DFT results

Within MACE-MPA-0 (machine-learned potential), Co2PBr (P-6m2, No. 187) (remark: without LO-TO splitting) is found to have a highest Γ-point phonon frequency of 271 1/cm. K2AuGaI6 (P4/mmm, No. 123) was studied in SevenNet-0 (machine-learned potential) (remark: without LO-TO splitting), where its highest Γ-point phonon frequency equals 118 1/cm. Within PBEsol, a free-standing 2D crystal of GeTe (-0.5% in-plane biaxial strain) (remark: without LO-TO splitting) is found to have a highest Γ-point phonon frequency of 195 1/cm. Within PBE+D3(BJ), 4H-SnS2 ((0001) in-plane biaxial strain of +1.6%, no out-of-plane cell relaxation) (remark: without LO-TO splitting) is found to have a highest Γ-point phonon frequency of 338 1/cm. Experimentally, unstrained SnS2 (P-3m1) has a highest zone-centre phonon of 339 cm⁻¹ (single crystal, room-temperature far-infrared reflectivity).